formula; symmetry; theory; remark; result; measured
chalcopyrite LiGaTe₂; -; r2SCAN0; -; "a-axis lattice constant 6.354 Å; unit-cell edge length c 11.743 Å"; a = 6.338, c = 11.701 Å (chalcopyrite, 300 K, powder XRD)
triclinic CuWO4; P-1; RPBE; "it relaxed far from the starting structure; in its own antiferromagnetic order"; net magnetic moment μ 0.00 μ_B/atom; -
rock-salt CdO; -; rVV10; -; ΔHf -1.20 eV/atom; formation enthalpy -258.4 kJ/mol (298 K, Kubaschewski thermochemical tables)
ZnAs; Pbca; optB86b-vdW; -; cell volume per atom 19.6 Å^3/atom; volume 19.46 Å³/atom (100 K, diffraction)